SbB3N4 (space group Pmm2) by rev-vdW-DF2 → density 3.272 g/cc, average nearest-neighbor distance 1.486 Å, a 2.641 Å, cell length b 6.528 Å, c lattice constant 6.189 Å, average distance from the Sb site to its 3 nearest neighbors 2.254 Å
ZrHfO4 (space group Pnc2) by DFT (PBEsol) → density 7.562 g/cc, average nearest-neighbor distance 2.037 Å, a 5.205 Å, cell length b 4.941 Å, c lattice constant 5.698 Å, average distance from the Hf site to its 4 nearest neighbors 2.053 Å
monoclinic InO3Sc (space group No. 9) by DFT (PBEsol) → density 5.846 g/cc, average nearest-neighbor distance 2.092 Å, a 9.506 Å, cell length b 5.443 Å, c lattice constant 9.723 Å, lattice parameter β (conventional cell) 110.2 degrees
rhombohedral HgMnSe2 (space group No. 160) by DFT (PBE) (remark: not the ground state) → density 6.131 g/cc, average nearest-neighbor distance 2.583 Å, a 4.314 Å, c lattice constant 20.84 Å, average distance from the Hg site to its 4 nearest neighbors 2.694 Å
tetragonal ordered NaCl0.8Br0.2 (space group No. 139) by DFT (PBEsol) → density 2.447 g/cc, average nearest-neighbor distance 2.791 Å, a 4.016 Å, c lattice constant 28.33 Å, average distance from the Na site to its 6 nearest neighbors 2.838 Å
rhombohedral AlInNSb (space group No. 160) by DFT (PBEsol) → density 5.391 g/cc, average nearest-neighbor distance 2.155 Å, a 3.880 Å, c lattice constant 19.67 Å, average distance from the N site to its 4 nearest neighbors 2.198 Å
tetragonal GeO8SnZr2 (space group No. 115) by DFT (PBEsol) → density 6.324 g/cc, average nearest-neighbor distance 2.001 Å, a 3.511 Å, c lattice constant 10.69 Å, average distance from the Sn site to its 4 nearest neighbors 2.023 Å
fluorite-type AuIn2, (001) biaxial strain, ε = +1% by DFT (PBEsol) → density 10.12 g/cc, average nearest-neighbor distance 2.833 Å, minimum distance from Au to its nearest neighbors 2.833 Å, distance from Au to its farthest first-shell neighbor 2.833 Å, relative change in the (001) interplanar spacing -1.032 % [experiment: unstrained AuIn2 (Fm-3m): density 10.3 g/cm³]
monoclinic Cd3CoO4 (space group No. 6) by DFT (PBEsol) → density 6.489 g/cc, average nearest-neighbor distance 2.041 Å, a 5.633 Å, cell length b 3.440 Å, c lattice constant 6.077 Å, lattice parameter β (conventional cell) 90.93 degrees
hexagonal CGa2O (space group No. 187) by DFT (PBEsol) → density 5.992 g/cc, average nearest-neighbor distance 2.015 Å, a 3.489 Å, c lattice constant 4.401 Å, average distance from the Ga site to its 5 nearest neighbors 2.089 Å
cubic tricesium bismuthide (Cs3Bi) (space group No. 225) by r2SCAN meta-GGA → density 4.909 g/cc, average nearest-neighbor distance 4.057 Å, a 9.368 Å, average distance from the Bi site to its 8 nearest neighbors 4.057 Å [experiment: density 4.92 g/cm³ (β), a = 9.31 Å (powder, X-ray diffraction)]
LaMg2Al3 (space group P6/mmm) by DFT (PBEsol) → density 3.456 g/cc, average nearest-neighbor distance 2.896 Å, a 5.712 Å, c lattice constant 4.566 Å, average distance from the Mg site to its 6 nearest neighbors 2.816 Å
tetragonal CuNd2S4 (space group No. 139) by DFT (PBEsol) → density 5.664 g/cc, average nearest-neighbor distance 2.480 Å, a 4.356 Å, c lattice constant 14.84 Å, average distance from the Nd site to its 9 nearest neighbors 3.022 Å
monoclinic ordered PbGe0.5Si2.5 (space group No. 8) by DFT (PBEsol) → density 5.339 g/cc, average nearest-neighbor distance 2.460 Å, a 8.120 Å, cell length b 8.259 Å, c lattice constant 5.821 Å, lattice parameter β (conventional cell) 90.79 degrees
monoclinic Ge3Pb3Sn2 (space group No. 6) by DFT (PBE) → density 6.532 g/cc, average nearest-neighbor distance 2.769 Å, a 6.512 Å, cell length b 4.563 Å, c lattice constant 9.212 Å, lattice parameter β (conventional cell) 90.04 degrees
monoclinic ordered CdS0.5Te0.5 (space group No. 12) by DFT (PBEsol) → density 6.798 g/cc, average nearest-neighbor distance 2.727 Å, a 7.057 Å, cell length b 12.16 Å, c lattice constant 6.935 Å, lattice parameter β (conventional cell) 108.8 degrees